Task: estimate the PBE+D3(BJ) result for SnCdTe2 in P-6m2.
Answer: mean atomic volume 37 Å3/atom

Task: estimate the GGA-PBEsol result for AgAuI2 in P3m1.
Answer: calculated density 7.052 g/cm³, average nearest-neighbor distance ⟨d_NN⟩ 2.767 Å, lattice parameter along the a axis 4.542 Å, c-axis length 7.362 Å and mean distance between the gold site and the 4 closest atoms 2.762 Å

Q: What does GGA-PBEsol give for an atomically thin sheet of scandium(III) selenide (Sc2Se3)?
A: The calculated min. direct gap is 1.329 eV.

Task: estimate the GGA-PBE result for orthorhombic gadolinium scandate (-3% axial strain in the [100] direction).
Answer: mean atomic volume 13 Å3/atom
When unstrained GdScO3 (Pnma) is measured, the volume is 12.47 Å³/atom (diffraction).

Q: What does CHGNet 0.3.0+D3(BJ) (machine-learned potential) give for ordered MoS0.25Se1.75 in Pm?
A: The mean atomic volume is 19 Å3/atom.

Task: estimate the PET-OMat-S (machine-learned potential) result for ordered HgS0.8Te0.2 in I-4m2.
Answer: mean atomic volume 29 Å3/atom

Task: estimate the AM05 result for ordered Rb0.5Li0.5TaO3 in Fm-3m.
Answer: effective mass of electrons 0.38 mₑ

Q: What does PBE+D3(BJ) give for ordered MoS1.75Se0.25 in P3m1 (pressurized to 4 GPa)?
A: The mean atomic volume is 17 Å3/atom.

Task: estimate the DFT-LDA result for Nb2O5 in Pmm2 (+1% biaxial strain in the (010) plane).
Answer: effective mass of electrons 0.56 mₑ
In the lab, unstrained Nb2O5 (phase not stated) shows an electron mass of 3 m_e (density-of-states).

Task: estimate the HSE06@PBE result for Zr2SnBaO6 in Pmm2.
Answer: calculated min. direct gap 4.196 eV

Task: estimate the r²SCAN+D3(BJ) result for MoTaS2Se2 in P-6m2 ((0001) biaxial strain, ε = +2.4%).
Answer: lowest optical phonon frequency at Γ (imaginary shown as negative) 21.75 cm-1

Q: What does GLLB-SC give for ZnMg2O3 in P-6m2 (+2.4% axial strain in the [1-100] direction)?
A: The calculated band-gap energy is 3.9 eV.